First-principles data

Calculations on YFBr2 in Immm with r²SCAN+D3(BJ) yield a cell parameter a of 4.109 angstrom, a unit-cell parameter b of 4.311 angstrom, a lattice parameter c of 12.89 angstrom, a crystallographic density D_x of 3.894 g/cc, an average nearest-neighbour interatomic distance of 2.482 angstrom and a mean interatomic distance between yttrium and its 2 nearest neighbouring atoms of 2.156 angstrom.

With r2SCAN, we obtain for AsB4P2Sb in #38 a cell parameter a of 3.371 angstrom, a unit-cell parameter b of 6.753 angstrom, a lattice parameter c of 9.605 angstrom, a crystallographic density D_x of 4.585 g/cc, an average nearest-neighbour interatomic distance of 2.024 angstrom and a shortest bond length from Sb to its first coordination sphere of 2.173 angstrom.

With r2SCAN, we obtain for Al3AuLa in #107 a cell parameter a of 4.374 angstrom, a lattice parameter c of 10.90 angstrom, a crystallographic density D_x of 6.640 g/cc and an average nearest-neighbour interatomic distance of 2.676 angstrom. Measurements on Al3AuLa (I4mm) find a = 4.366 Å (295 K).

Calculations on La2CuSi in Amm2 with r2SCAN yield a cell parameter a of 4.234 angstrom, a unit-cell parameter b of 4.411 angstrom, a lattice parameter c of 10.91 angstrom, a crystallographic density D_x of 6.021 g/cc and an average nearest-neighbour interatomic distance of 2.800 angstrom.

Calculations on AgCaISe in #166 with HSE06+D3 yield a cell parameter a of 4.373 angstrom, a lattice parameter c of 42.87 angstrom, a crystallographic density D_x of 4.965 g/cc and an average nearest-neighbour interatomic distance of 2.887 angstrom.

With r2SCAN, we obtain for palladium tetrafluoride (PdF4) in #43 a cell parameter a of 9.153 angstrom, a unit-cell parameter b of 9.431 angstrom, a crystallographic density D_x of 4.847 g/cc and an average nearest-neighbour interatomic distance of 1.884 angstrom. Experiment gives PdF4 (Fdd2) a = 9.37 Å (296 K, X-ray powder diffraction, on the paper's own axes).

With r²SCAN+D3(BJ), we obtain for SeO2 in P42/mbc (-1% biaxial strain in the (001) plane) a cell parameter a of 8.246 angstrom, a lattice parameter c of 5.078 angstrom, a crystallographic density D_x of 4.270 g/cc, an average nearest-neighbour interatomic distance of 1.688 angstrom, a shortest bond length from Se to its first coordination sphere of 1.629 angstrom and a longest center-to-vertex distance in the Se coordination polyhedron of 1.804 angstrom. Experiment gives unstrained SeO2 (selenolite, tetragonal, P42/mbc) a density of 4.161 g/cm³ (299 K, X-ray diffraction). Experiment gives unstrained SeO2 (tetragonal, P42/mbc) a = 8.364, c = 5.064 Å.

Calculations on GeS2Se2Si in #5 with r2SCAN yield a cell parameter a of 8.161 angstrom, a unit-cell parameter b of 9.104 angstrom, a lattice parameter c of 5.676 angstrom, a crystallographic density D_x of 3.525 g/cc, an average nearest-neighbour interatomic distance of 2.203 angstrom and a conventional unit cell angle β of 133.9 °.

Calculations on potassium lanthanum sulfide (KLaS2) in #166 (+3% axial strain in the [1-100] direction) with r2SCAN yield a cell parameter a of 4.381 angstrom, a lattice parameter c of 21.76 angstrom, a crystallographic density D_x of 3.398 g/cc, an average nearest-neighbour interatomic distance of 3.004 angstrom, a shortest bond length from S to its first coordination sphere of 2.917 angstrom and a longest center-to-vertex distance in the S coordination polyhedron of 3.304 angstrom. In experiments on unstrained KLaS2 (R-3m), a = 4.265, c = 21.929 Å (300 K, diffraction).

With r2SCAN, we obtain for AgK2O4Sb in #82 (+2% isotropic strain within the (001) plane) a cell parameter a of 6.470 angstrom, a lattice parameter c of 7.079 angstrom, a crystallographic density D_x of 4.168 g/cc, an average nearest-neighbour interatomic distance of 2.173 angstrom, a shortest bond length from Sb to its first coordination sphere of 1.894 angstrom and a longest center-to-vertex distance in the Sb coordination polyhedron of 1.894 angstrom.

Calculations on Sc3ZnAl2 in P4/mmm (-1.5% biaxial strain in the (110) plane) with r2SCAN yield a cell parameter a of 3.298 angstrom, a lattice parameter c of 10.22 angstrom, a crystallographic density D_x of 3.798 g/cc, an average nearest-neighbour interatomic distance of 2.856 angstrom, a shortest bond length from Zn to its first coordination sphere of 2.823 angstrom and a longest center-to-vertex distance in the Zn coordination polyhedron of 2.864 angstrom.

With r2SCAN, we obtain for Cd2Hg2Se3Te in #6 a cell parameter a of 7.233 angstrom, a unit-cell parameter b of 4.427 angstrom, a lattice parameter c of 7.683 angstrom, a crystallographic density D_x of 6.686 g/cc, an average nearest-neighbour interatomic distance of 2.682 angstrom and a conventional unit cell angle β of 90.05 °.

With HSE06, we obtain for F4FeLi in #65 (-0.8% axial strain in the [100] direction) a cell parameter a of 6.344 angstrom, a unit-cell parameter b of 6.812 angstrom, a lattice parameter c of 3.063 angstrom, a crystallographic density D_x of 3.482 g/cc, an average nearest-neighbour interatomic distance of 1.932 angstrom and a shortest bond length from Fe to its first coordination sphere of 1.871 angstrom.

With r2SCAN, we obtain for silicon (Si) in #12 a cell parameter a of 13.83 angstrom, a unit-cell parameter b of 3.848 angstrom, a lattice parameter c of 6.331 angstrom, a crystallographic density D_x of 2.231 g/cc, an average nearest-neighbour interatomic distance of 2.338 angstrom and a conventional unit cell angle β of 96.78 °. In experiments on Si (diamond, Fd-3m), the density is 2.329 g/cm³ (300 K).

With r2SCAN, we obtain for coesite (SiO2) in C2/c (+1.2% biaxial strain in the (100) plane) a cell parameter a of 7.136 angstrom, a unit-cell parameter b of 12.55 angstrom, a lattice parameter c of 7.220 angstrom, a crystallographic density D_x of 2.850 g/cc, an average nearest-neighbour interatomic distance of 1.615 angstrom and a shortest bond length from Si to its first coordination sphere of 1.609 angstrom. In experiments on SiO2 (coesite, C2/c), a = 7.143, c = 12.36 Å (296 K, monoclinic setting with gamma = 120 deg, X-ray diffraction, on the paper's own axes). In experiments on unstrained SiO2 (α tridymite, C2/c), the density is 2270 kg/m³.

With r2SCAN, we obtain for NbSi4TiW2 in #25 a cell parameter a of 3.115 angstrom, a unit-cell parameter b of 7.948 angstrom, a lattice parameter c of 4.817 angstrom, a crystallographic density D_x of 8.642 g/cc and an average nearest-neighbour interatomic distance of 2.592 angstrom.